[MS2] witherite (BaCO₃): a = 6.433 angstrom, cell parameter along the b axis = 5.316 angstrom, c lattice constant = 8.936 angstrom [experimental value: a = 6.428, b = 5.316, c = 8.892 Å (diffraction, on the paper's own axes)]
[rev-vdW-DF2] kesterite Cu₂ZnGeS₄: a = 5.332 angstrom, c lattice constant = 10.581 angstrom [experimental value: a = 5.342, c = 10.51 Å (X-ray diffraction)]
[revTPSS] 1T-TiSe2 (P-3m1): a = 3.506 angstrom, c lattice constant = 6.175 angstrom [experimental value: a = 3.535 Å (CdI2 type)]
[B3LYP] gamma-Ni₃₁Si₁₂: a = 6.656 angstrom, c lattice constant = 12.439 angstrom [experimental value: a = 6.667, c = 12.277 Å (γ, Ni31Si12 type)]
[HSEsol] FeSO₄ (Pnma, #62): a = 8.660 angstrom, cell parameter along the b axis = 6.728 angstrom, c lattice constant = 4.780 angstrom [experimental value: a = 8.704, b = 6.801, c = 4.787 Å (293 K, diffraction, on the paper's own axes)]
[rev-vdW-DF2] Cs2ZnGe3Se8 (P212121): a = 7.600 angstrom, cell parameter along the b axis = 12.424 angstrom, c lattice constant = 17.825 angstrom [experimental value: a = 7.576, b = 12.619, c = 17.654 Å (293 K, diffraction, on the paper's own axes)]
[vdW-DF2] rutile MnF2 (P42/mnm): a = 4.971 angstrom, c lattice constant = 3.368 angstrom [experimental value: a = 4.873, c = 3.31 Å (rutile)]
[PBE0] half-Heusler TiNiSn: a = 5.881 angstrom [experimental value: a = 5.93 Å (half-Heusler, powder)]
[PBE0] BiCu₃S₃ (P2₁2₁2₁, #19): a = 6.778 angstrom, cell parameter along the b axis = 7.936 angstrom, c lattice constant = 10.365 angstrom [experimental value: a = 6.716, b = 7.723, c = 10.395 Å (diffraction, on the paper's own axes)]
[PBE+U] delafossite PdCrO₂: a = 2.973 angstrom, c lattice constant = 18.200 angstrom [experimental value: a = 2.923, c = 18.093 Å (delafossite, 300 K, hexagonal setting, synchrotron X-ray powder diffraction)]
[rVV10] InF3 (R-3c): a = 5.215 angstrom, c lattice constant = 14.876 angstrom [experimental value: a = 5.419, c = 14.43 Å (VF3 type)]
[r²SCAN+rVV10] L10 FePt (P4/mmm, #123): a = 2.722 angstrom, c lattice constant = 3.712 angstrom [experimental value: a = 2.719, c = 3.722 Å (ordered FePt, small tetragonal cell)]
[r²SCAN] KTP-type RbTiO(PO₄): a = 12.981 angstrom, cell parameter along the b axis = 6.525 angstrom, c lattice constant = 10.551 angstrom [experimental value: a = 12.995, b = 6.518, c = 10.582 Å (diffraction, on the paper's own axes)]
[vdW-DF-cx] Ni₃Sn₄ (C2/m, #12): a = 12.136 angstrom, cell parameter along the b axis = 4.041 angstrom, c lattice constant = 5.207 angstrom, beta = 105.26 ° [experimental value: a = 12.214, b = 4.06, c = 5.219 Å (diffraction, on the paper's own axes)]
[optB86b-vdW] RbCu₂VS₄ (Ama2, #40): a = 7.314 angstrom, cell parameter along the b axis = 18.098 angstrom, c lattice constant = 5.383 angstrom [experimental value: a = 7.382, b = 18.187, c = 5.413 Å (293 K, diffraction, on the paper's own axes)]
[r²SCAN] Ba₂CuTeO₆ (C2/m, #12): a = 10.279 angstrom, cell parameter along the b axis = 5.720 angstrom, c lattice constant = 10.159 angstrom, beta = 107.93 °
[revPBE+D3] CuNb₃O₈ (P2₁/c, #14): a = 7.532 angstrom, cell parameter along the b axis = 5.056 angstrom, c lattice constant = 15.296 angstrom, beta = 107.19 ° [experimental value: a = 7.536 Å (powder X-ray diffraction, on the paper's own axes)]
[B3LYP] Na3Li(SO4)2·6H2O (R3c): a = 8.515 angstrom, c lattice constant = 30.492 angstrom [experimental value: a = 8.44, c = 30.19 Å]
[r²SCAN+U] V₆O₁₃ (C2/m, #12): a = 11.919 angstrom, cell parameter along the b axis = 3.662 angstrom, c lattice constant = 10.144 angstrom, beta = 100.83 ° [experimental value: a = 11.922, b = 3.68, c = 10.138 Å (on the paper's own axes)]
[vdW-DF-cx] mullite-type BiMn₂O₅: a = 7.438 angstrom, cell parameter along the b axis = 8.570 angstrom, c lattice constant = 5.708 angstrom [experimental value: a = 7.54, b = 8.534, c = 5.766 Å (diffraction, on the paper's own axes)]
[revPBE] AgPd(IO₃)₃ (P-1, #2) (remark: it relaxed far from the starting structure): a = 7.852 angstrom, cell parameter along the b axis = 9.373 angstrom, c lattice constant = 8.723 angstrom, unit cell angle ∠(b, c) = 63.92 °, beta = 80.19 °, interaxial angle gamma = 87.86 °
[B3LYP] AgBiP2S6 (P-1) (remark: it relaxed far from the starting structure): a = 6.670 angstrom, cell parameter along the b axis = 11.057 angstrom, c lattice constant = 12.486 angstrom, unit cell angle ∠(b, c) = 118.61 °, beta = 88.91 °, interaxial angle gamma = 95.33 ° [experimental value: a = 6.383, b = 7.144, c = 9.537 Å (single crystal, 298 K, single-crystal X-ray diffraction, on the paper's own axes)]
[LAK] stannite Cu₂ZnGeSe₄: a = 5.667 angstrom, c lattice constant = 11.433 angstrom [experimental value: a = 5.61 Å (reported as stannite, Cu/Zn disorder likely, X-ray diffraction)]
[HSE] marcasite-type RuAs₂: a = 5.409 angstrom, cell parameter along the b axis = 6.177 angstrom, c lattice constant = 2.966 angstrom [experimental value: a = 5.428, b = 6.183, c = 2.969 Å (diffraction, on the paper's own axes)]